Calculated properties

Within HISS, C18H12 (C2/c) (at 0.5 GPa) is found to have a theoretical electronic band gap of 3.35 eV. In experiments on C18H12 (C2/c) at ambient pressure, the optical gap is 3.3 eV (20 K, transmission EELS).
Sb2Te3 (I41md) was studied in DFT-LDA, where its DOS within ~0.2 eV of E_F equals 0.201 states/eV per atom.
Within DFT (PBEsol), PdCo2La6 (P-31m, trigonal) is found to have a DOS within ~0.2 eV of E_F of 1.099 states/eV per atom, a Hill shear modulus of 9.93 GPa, an E_VRH of 25.82 GPa, an elastic stiffness c11 of 41.60 GPa, an elastic stiffness c12 of 14.90 GPa and an elastic stiffness c13 of 12.04 GPa.
GaAuCl4 (P-1, triclinic) (on the lattice of HgGaCl4) was studied in HSE06+D3(BJ), where its theoretical smallest valence-to-conduction band gap at the same k-point equals 3.520 eV.